Calculated properties

We ran PBEsol on A15 tungsten and found that its average volume per atom is 15.9 Å^3/atom. Measurements on it find a volume of 16.42 Å³/atom (diffraction).
When La2PdPtIn2Ga4 (space group #21) is calculated with MACE-MPA-0 (machine-learned potential), the K_0 is 81 GPa.
When wurtzite beryllium selenide (+4.5% [1-100]/[11-20] shear strain) is calculated with PET-OMat-S (machine-learned potential), the average lattice thermal conductivity at 300 K is 77.06 W m-1 K-1, the lattice thermal conductivity perpendicular to the c axis at 300 K is 78.00 W m-1 K-1, the c-axis lattice thermal conductivity at 300 K is 75.19 W m-1 K-1 and the orientation-averaged phonon thermal conductivity at 300 K for isotopically pure material is 170.1 W m-1 K-1.
We ran PBEsol+D3(BJ)-ATM on zinc blende magnesium telluride (uniaxial strain ε = +2% along [001]) and found that its calculated E_g^dir is 2.451 eV. In the lab, unstrained MgTe (zincblende, F-43m) shows a band gap of 3.4 eV (direct, low temperature).
We ran optB88-vdW on PbSiCSn (space group #156) (remark: doubtful: it includes the strain energy of another functional's geometry) and found that its E_f is 0.61 eV atom⁻¹.
We ran HSE06 on LuCo2 (space group #141) and found that its net magnetic moment μ is 0.67 μB per atom.
We ran HSE06 on ordered RaBe2As1.5P0.5 (space group #38) and found that its average volume per atom is 20.0 Å^3/atom.
We ran PET-OMat-S (machine-learned potential) on TiCoAg (space group #107) and found that its E_f is -0.09 eV atom⁻¹.
We ran PET-OMat-S (machine-learned potential) on HfTa3Nb2C3 (space group #156) (remark: without LO-TO splitting) and found that its highest Γ-point phonon frequency is 617 cm-1.
When ZnS (zinc sulfide) (space group #59) is calculated with mBJ, the calculated E_g^dir is 3.733 eV. When ZnS (sphalerite, F-43m) is measured, the band gap is 3.6 eV (at Γ).
We ran TM on HfRu2Ge (space group #225) (remark: doubtful: the gap is so narrow that the bands may be crossed or inverted) and found that its calculated E_g^dir is 0.129 eV.
We ran LDA on Cd3SSeTe (space group #44) and found that its lowest zone-center optical phonon frequency (negative if imaginary) is 33.96 cm-1.
When NbPO5 (niobium oxyphosphate) (space group #129) (-0.8% (100) biaxial strain) is calculated with HSE06, the calculated band-gap energy is 5.00 eV.
We ran r²SCAN on CaAuP (space group P63/mmc) and found that its average volume per atom is 20.8 Å^3/atom. In the lab, it shows a volume of 20.47 Å³/atom (diffraction).
We ran r²SCAN+D3(BJ) on Cu2AgSn2 (space group #164) and found that its E_f is 0.11 eV atom⁻¹.
We ran r²SCAN on BaSr5SSe3Te2 (space group #8) (uniaxial strain ε = -2.4% along [100]) and found that its lowest zone-center optical phonon frequency (negative if imaginary) is 50.24 cm-1.
When HfCoNiSi3 (space group #160) is calculated with r²SCAN, the average volume per atom is 14.4 Å^3/atom.
When MgPb4S4Se (space group #12) is calculated with PBEsol, the conduction-band effective mass is 0.21 m0.
We ran HISS on Ga2NP (space group R3m) (+2% uniaxial strain along [1-100]) and found that its density of electronic states g(E) within roughly 0.2 eV on either side of the Fermi level is 0.015 states/eV per atom.
We ran AM05 on double perovskite Sr2AlTaO6 (space group Fm-3m) and found that its ε_∞ (isotropic average) is 4.379, its mean long-wavelength refractive index is 2.093 and its optical anisotropy Δn (n_e − n_o) is 0.000.
We ran HSE06 on LiScCuAl (space group F-43m) and found that its average volume per atom is 15.2 Å^3/atom.
When ordered Mg0.5Hg0.5S (space group #141) is calculated with r²SCAN, the density of electronic states g(E) within roughly 0.2 eV on either side of the Fermi level is 0.138 states/eV per atom.
When GaS (space group R3m) is calculated with rev-vdW-DF2, the calculated band-gap energy is 1.41 eV. When GaS (3-layer polytype, R3m) is measured, the band gap is 2.53 eV (nanostructure, optical).
We ran r²SCAN on HgTe (space group P42/mnm) (remark: without LO-TO splitting) and found that its highest Γ-point phonon frequency is 135 cm-1. Experiment gives HgTe (zinc blende, F-43m) a highest zone-centre phonon of 116 cm⁻¹ (film, 1.5 K, resonant Raman scattering).
When LaSeO3H (space group #11) is calculated with PBEsol, the average volume per atom is 18.5 Å^3/atom.
When wolframite InTaO4 (space group P2/c) (-0.5% biaxial strain in the (001) plane) is calculated with HSE12s, the average volume per atom is 11.8 Å^3/atom. Experimentally, unstrained InTaO4 (P2/c) has a volume of 11.98 Å³/atom (diffraction).
We ran PET-MAD-S 1.6 (machine-learned potential) on Cu3VS3Se (space group #160) and found that its Voigt–Reuss–Hill shear modulus is 24.92 GPa, its E_Hill is 63.15 GPa, its elastic stiffness coefficient c11 is 74.86 GPa, its elastic stiffness coefficient c12 is 25.84 GPa, its elastic stiffness coefficient c13 is 33.34 GPa and its elastic stiffness coefficient c33 is 71.45 GPa.
We ran M06-SX on 1T-silicon ditelluride (+1.2% (0001) biaxial strain) and found that its calculated band-gap energy is 0.00 eV.
When ScMnAsO (space group P4/nmm) is calculated with r²SCAN, the density of electronic states g(E) within roughly 0.2 eV on either side of the Fermi level is 0.443 states/eV per atom, the spin polarization ratio near the Fermi energy is 12.21 % and the maximum site-projected spin moment is 3.651 Bohr magnetons.
When CsBi2F7 (space group Cmmm) (-0.75% uniaxial strain along [001]) is calculated with HSE06, the a is 7.315 Å, the lattice constant b is 11.98 Å, the lattice parameter c is 4.520 Å, the theoretical density is 5.731 g/cm^3, the average nearest-neighbor distance is 2.392 Å and the minimum first-shell coordination distance d_min of F is 2.269 Å.
We ran PBEsol on La6Pb3O2 (space group #139) (using the La6Sn3O2 cell parameters) and found that its lowest zone-center optical phonon frequency (negative if imaginary) is 35.01 cm-1.
We ran BEEF-vdW on rhombohedral graphite (carbon) (+1.12% [1-100]/[11-20] shear strain) (remark: without LO-TO splitting) and found that its highest Γ-point phonon frequency is 1570 cm-1. Experimentally, unstrained C (diamond, Fd-3m) has a highest zone-centre phonon of 1332 cm⁻¹ (single crystal, Raman).